When MoFeCoPb in F-43m is calculated with r²SCAN+rVV10, the electronic DOS in a window of about ±0.2 eV centered on the Fermi energy is 0.853 states/eV per atom, the average Fermi velocity is 2.091 10⁵ m/s, the spin polarization near the Fermi level is 69.70 % and the maximum atom-resolved spin moment is 1.695 Bohr magnetons.
We ran GGA-PBEsol on NaCa2InCl6 in #146 and found that its computed band gap is 3.50 eV.
When WSCl4 in P-1 (at 2 GPa) is calculated with r²SCAN+D3(BJ), the minimum optical phonon frequency ω_min at the Γ point (imaginary modes negative) is 57.31 1/cm.
When YAgHfS4 in Imma is calculated with GGA-PBEsol, the V/N is 22.5 A^3/atom.
When Ba4Cd4SiGe3 in I4mm is calculated with GGA-PBEsol (remark: without LO-TO splitting), the ω_max(Γ) is 210 1/cm.
We ran PET-MAD-S 1.6 (machine-learned potential) on Sc2InAlN4 in #99 (remark: without LO-TO splitting) and found that its ω_max(Γ) is 762 1/cm.
When TiFeCoSi in F-43m (+0.75% biaxial strain in the (001) plane) is calculated with MACE-MPA-0 (machine-learned potential), the strain energy per atom is 1.605 meV/atom and the average in-plane stress (tensile positive) is 2.973 GPa.
Experiment gives BiTeBr (P3m1) a smallest direct gap of 0.59 eV (absorption edge). We ran HSE06+D3(BJ) on BiTeBr in P63mc and found that its computed lowest direct band-gap energy E_dir is 1.729 eV.
When Ba4Hf3O10 in I4/mmm (+2.25% shear strain between [100] and [001]) is calculated with HSE, the average nearest-neighbor distance is 2.247 Å, the d_min(O–first shell) is 2.072 Å and the distance from oxygen to the furthest atom in its first coordination sphere is 2.114 Å.
We ran PET-OMat-S (machine-learned potential) on TiZrSb in #139 and found that its highest zone-center phonon frequency of the computed cell is 247.2 1/cm.
We ran MACE-MPA-0 (machine-learned potential) on Co2NiAl in #123 (under 6 GPa) (remark: without LO-TO splitting) and found that its ω_max(Γ) is 336 1/cm.
We ran rVV10 on TlGaSSe in #12 (uniaxial strain ∥ [100]: +3%) and found that its strain energy per atom is 2.588 meV/atom and its stress along the uniaxial loading direction (positive for tension) is 1.083 GPa.
We ran HSE on Pt2Cu3Ag3 in #69 and found that its computed band gap is 0.00 eV.
When unstrained CeCuGe (P63/mmc) is measured, the saturation moment per atom is 0.4 μB (powder, 4.2 K, magnetization to 35 T extrapolated to zero field). We ran GGA-PBEsol on CeCuGe in P63/mmc (-1.6% biaxial strain in the (0001) plane) and found that its total magnetic moment per atom is 0.31 μB/atom.
We ran r²SCAN on InGeGaTe3 in #107 ((100) in-plane biaxial strain of +2%) and found that its strain energy per atom is 4.032 meV/atom and its average in-plane stress (tensile positive) is 1.229 GPa.
When CaRh2Sn2 in Fmmm is calculated with PET-MAD-S 1.6 (machine-learned potential), the highest zone-center phonon frequency of the computed cell is 229.4 1/cm.
We ran MACE-MPA-0 (machine-learned potential) on SrGaAlS4 in #125 and found that its formation energy is -1.31 eV atom⁻¹.
When K2CaH3F in #71 ((001) in-plane biaxial strain of -0.5%) is calculated with r²SCAN, the V/N is 19.2 A^3/atom.
When LuZrRu2 in #225 is calculated with PET-OMAD-S (machine-learned potential), the bulk elastic modulus is 160 GPa.
We ran SevenNet-0 (machine-learned potential) on CdIn4P4Se in #160 (+1.2% shear, axes [1-100] and [11-20]) (remark: without LO-TO splitting) and found that its ω_max(Γ) is 318 1/cm.
When zinc metatitanate in #2 ((001) in-plane biaxial strain of +2%) is calculated with r²SCAN, the strain energy per atom is 4.425 meV/atom and the average in-plane stress (tensile positive) is 2.498 GPa.
When W2AuPd3 in #25 (uniaxial strain ∥ [001]: +2.4%) is calculated with HSE, the minimum optical phonon frequency ω_min at the Γ point (imaginary modes negative) is 73.77 1/cm.
When SiGeO4 in #1 (under 4 GPa) is calculated with HSE, the distance from germanium to the furthest atom in its first coordination sphere is 1.738 Å and the relative volume variation is -11.30 %.
When B5N3As2 in #44 is calculated with GGA-PBEsol, the formation energy is -0.30 eV atom⁻¹.
When BaLa2HfO6 in #146 is calculated with r²SCAN, the ΘD (elastic) is 311.0 K.
When ZrCo2Sn (Fm-3m) is measured, the volume is 15.13 Å³/atom (diffraction). When ZrCo2Sn in I4/mmm is calculated with HISS, the V/N is 15.7 A^3/atom.
When Hf2PtSe3Te3 in #8 (uniaxial strain ∥ [010]: -3%) is calculated with r²SCAN+D3(BJ), the a is 14.61 Å, the b-axis lattice constant is 3.754 Å, the lattice parameter c is 9.124 Å, the mass per unit volume is 8.170 g/cm^3, the average nearest-neighbor distance is 2.642 Å and the d_min(Te–first shell) is 2.683 Å.
When In4Ga3AlSb8 in #115 is calculated with PET-OMat-S (machine-learned potential), the V/N is 33.2 A^3/atom.
We ran r²SCAN+rVV10 on ZrNbMn2 in #123 and found that its electronic DOS in a window of about ±0.2 eV centered on the Fermi energy is 0.614 states/eV per atom, its average Fermi velocity is 4.586 10⁵ m/s, its spin polarization near the Fermi level is -51.41 % and its maximum atom-resolved spin moment is 0.615 Bohr magnetons.
We ran r²SCAN on Lu3Y2GaN6 in #187 (fixed Sc3Y2GaN6 cell) and found that its minimum optical phonon frequency ω_min at the Γ point (imaginary modes negative) is 74.90 1/cm, its ⟨ε∞⟩ is 6.627 and its long-wavelength index of refraction (isotropic average) is 2.574.
In the lab, unstrained InP (cubic (-43m), F-43m) shows a band gap of 1.35 eV. We ran r²SCAN on indium(III) phosphide (+2.4% shear, axes [110] and [001]) and found that its computed band gap is 0.95 eV.
When TlAuI2 in C2/m is calculated with TPSS, the computed band gap is 1.92 eV.